formula & space group & functional & result & expt. \\
\hline
rock-salt zirconium monosulfide & - & DFT (r2SCAN) & volume 17.8 Å^3/atom & ZrS (P4/nmm): volume 19.88 Å³/atom (diffraction) \\
Pb3SeTe2 & P-6m2 & MACE-MPA-0 (machine-learned potential) & E$_{f}$ -0.42 eV atom⁻¹ & - \\